crystal  space group  case  functional  remark  result  observed
(100) FeMoP surface  #62  film thickness 11.8 Å  DFT (PBE)  doubtful  surface energy γ 2.98 J m-2  -
Ni2HfSi2  #139  -  WC  doubtful: it includes the strain energy of another functional's geometry  heat of formation -0.80 eV/atom  -
RuSe2  Pa-3  -  r2SCAN meta-GGA  -  average volume per atom 17.7 Å^3/atom  volume = 17.41 Å³/atom (diffraction)
ScPb2NbO6  Amm2  N substituting for O (next to 2 Sc), 8.33% N  r2SCAN0  -  calculated energy of the lowest unoccupied state relative to the highest occupied state 2.006 eV; total magnetization of the cell 1 μB; maximum site-projected spin moment 0.535 μB  -
Al2InP3  #25  neutral P vacancy (V_P) (site 4 of 4), periodic cell with 24 atoms  DFT (PBEsol)  doubtful  total magnetization of the cell 0.045 μB; maximum site-projected spin moment 0.003 μB  -
WMo3S5Se3  Pm  neutral Mo vacancy (next to 4 S and 2 Se), 24-atom cell, from the pure elements  r2SCAN+rVV10  doubtful: it includes the strain energy of another functional's geometry  formation energy E_f 5.99 eV  -
(11-20) rosiaite-type strontium metaantimonate surface  -  film thickness 8.0 Å  DFT (PBE)  -  CBM depth below vacuum 5.17 eV  -
(010) cotunnite-type calcium fluoride surface  -  film thickness 3.6 Å  DFT (PBE)  -  CBM depth below vacuum 1.74 eV  -
Ta3As2P  #44  -  DFT (PBEsol)  -  a-axis lattice constant 3.402 angstrom; lattice parameter b 10.15 angstrom; unit-cell edge length c 11.50 angstrom; ρ 12.10 g/cc; average nearest-neighbor distance ⟨d_NN⟩ 2.546 angstrom; shortest interatomic distance d_min 2.511 angstrom  -
Sr6AlInN6  P-6  -  DFT (PBEsol)  -  m_h* (harmonic average over directions) 1.548 mₑ; energy of mixing ΔE_mix (reference states: Sr3AlN3 and Sr3InN3, both in space group P63/m) 5.532 meV per atom  -
MgZn3O4  Amm2  -  SevenNet-0 (machine-learned potential)  -  heat of formation -1.75 eV/atom  -
(110) CoRuSi2 surface  #123  film thickness 6.1 Å  SevenNet-0 (machine-learned potential)  -  surface energy γ 0.80 J m-2  -
CuAu I  -  -  DFT (PBEsol)  -  unit-cell edge length c 3.550 angstrom  a = 2.8, c = 3.67 Å (X-ray diffraction)
(100) MoGeSi surface  #107  film thickness 6.6 Å  DFT (PBE)  -  surface energy γ 2.24 J m-2  -
Al2ZnSe2Te2  #5  substitutional Si on the Al site (Si_Al) (site 1 of 2), Si doping level: 25%  PW91  -  calculated largest energy gap near the Fermi level 0.570 eV; calculated energy of the lowest unoccupied state relative to the highest occupied state 0.000 eV  -
BN (boron nitride)  #42  isolated sheet, 4-layer-thick film  optB88-vdW  -  CBM depth below vacuum 2.41 eV  BN (cubic, F-43m): electron affinity = -0.3 eV
Cd2LiAg3  #164  -  MS2  doubtful: it includes the strain energy of another functional's geometry  energy of mixing ΔE_mix (reference states: AgCd and AgLi, both in space group Pm-3m) -28.23 meV per atom  -
AlN  -  sheet  PBE+D4  -  ionization energy 5.30 eV  -
Al4Sb3As  P-43m  -  SevenNet-0 (machine-learned potential)  -  heat of formation -0.25 eV/atom  -
Al2GaPAs2  Imm2  -  DFT (PBEsol)  -  average volume per atom 22.0 Å^3/atom  -
ScTaN2  P63/mmc  O substituting for N, 1 in 16  DFT (PBEsol)  -  substitution energy -0.80 eV  -
AuLaSb2  #129  -  DFT-LDA  -  a-axis lattice constant 4.394 angstrom; unit-cell edge length c 10.28 angstrom; ρ 9.695 g/cc; average nearest-neighbor distance ⟨d_NN⟩ 2.991 angstrom; shortest interatomic distance d_min 2.823 angstrom  a = 4.434, c = 10.472 Å (tetragonal ZrCuSi2 type, powder XRD)
AlAs (aluminum arsenide)  -  (10-10)-oriented film, ca. 14 Å thick  DFT-LDA  -  calculated direct band gap 1.555 eV  -
SnSi3O8  #12  -  SevenNet-0 (machine-learned potential)  -  average volume per atom 9.1 Å^3/atom  -